Al3Te3I (Pnma): calculated and measured properties

Volume. Calculations give 32.97 Å³/atom with r2SCAN+rVV10. In the lab it is 32.67 Å³/atom (diffraction).